GLLB-SC gives Si3GeSn2 (space group I-4m2) a theoretical smallest direct gap of 0.575 eV.

HSE06@PBE predicts that Ge2As2Te5 (space group P-3m1) (+1.5% uniaxial strain along [11-20]) (remark: doubtful: the k-points may have missed a band edge, or a crossing of bands) has a theoretical smallest direct gap of 0.574 eV.

HSE06@PBE predicts that Si<sub>2</sub>GeO<sub>6</sub> (space group C222) (-2% biaxial strain in the (001) plane) has a theoretical smallest direct gap of 6.706 eV.

PBE0@PBE predicts that tetragonal K2SnBr6 (space group P4/mnc) (+1.2% biaxial strain in the (001) plane) has a theoretical smallest direct gap of 3.305 eV.

PW91 predicts that rock-salt CaTe (space group Fm-3m) has a theoretical smallest direct gap of 2.574 eV.

DFT-HSE06 predicts that Pb<sub>2</sub>ZrSnO<sub>6</sub> (space group P4mm) has a theoretical smallest direct gap of 3.749 eV.

rev-vdW-DF2 predicts that h-BN (space group P63/mmc) (+3.6% shear strain between [1-100] and [11-20]) has a theoretical smallest direct gap of 3.514 eV. When BN (hexagonal (layered), P63/mmc) is measured, the smallest direct gap is 6.42 eV (film, 300 K, photocurrent excitation spectroscopy).

HSE06@PBE predicts that Sr<sub>2</sub>InTaO<sub>6</sub> (space group I4/m) (on the lattice of Sr2GaTaO6) has a theoretical smallest direct gap of 6.695 eV. Measurements on unstrained Sr2InTaO6 (P21/c) find a band gap of 3.84 eV (powder, diffuse reflectance).

DFT-HSE06 predicts that a 2D slab of ZrAsBr (+1% biaxial strain in its plane) has a theoretical smallest direct gap of 2.688 eV.

HSE06@PBE predicts that Na<sub>5</sub>LiS<sub>6</sub> (space group Amm2) (+0.8% biaxial strain in the (010) plane) has a theoretical smallest direct gap of 2.747 eV.

B3LYP gives Sc<sub>2</sub>GaAlO<sub>6</sub> (space group P-6m2) (-0.75% uniaxial strain along [1-100]) a theoretical smallest direct gap of 5.516 eV.

rSCAN gives ordered In<sub>0.5</sub>Al<sub>0.5</sub>Sb (space group P3m1) a theoretical smallest direct gap of 0.797 eV.

DFT-PBEsol predicts that Ba2LaTaO6 (space group Pmm2) (at 2 GPa) has a theoretical smallest direct gap of 3.103 eV.

HSE06@PBE gives ordered WS<sub>0.75</sub>Se<sub>1.25</sub> (space group P3m1) (-2% biaxial strain in the (0001) plane) a theoretical smallest direct gap of 1.749 eV.

GW (G₀W₀@LDA) gives B1 NaBr a theoretical smallest direct gap of 6.654 eV. In experiments on it, the band gap is 7.5 eV (NaCl structure).

DFT-PBEsol predicts that HfWO<sub>5</sub> (space group Pm) has a theoretical smallest direct gap of 0.578 eV.

DFT-HSE06 predicts that BaPbSn<sub>2</sub>O<sub>6</sub> (space group Amm2) (+0.5% biaxial strain in the (001) plane) has a theoretical smallest direct gap of 3.305 eV.

HSE06@PBE gives ordered Hf<sub>0.25</sub>Zr<sub>0.75</sub>O<sub>2</sub> (space group P1) (+3% uniaxial strain along [001]) a theoretical smallest direct gap of 5.782 eV.

WC gives double perovskite Ba2MgWO6 (space group Fm-3m) (-4.5% uniaxial strain along [001]) a theoretical smallest direct gap of 2.924 eV.

optB88-vdW gives Cs₂NaSbCl₆ double perovskite (space group Fm3̄m) a theoretical smallest direct gap of 3.180 eV.

DFT-PBE gives SnSi3O8 (space group C2) a theoretical smallest direct gap of 3.035 eV.

HSE06@PBE gives ferroelectric LiTaO3 (space group R3c) (-2.4% biaxial strain in the (11-20) plane) a theoretical smallest direct gap of 5.819 eV. In experiments on unstrained LiTaO3 (R3c), the smallest direct gap is 4.9 eV (298 K).

HSE06@PBE gives ordered In<sub>0.5</sub>Al<sub>1.5</sub>O<sub>3</sub> (space group Cm) a theoretical smallest direct gap of 4.288 eV.

HSE06@PBE predicts that MgYGaO4 (space group I4mm) has a theoretical smallest direct gap of 4.814 eV.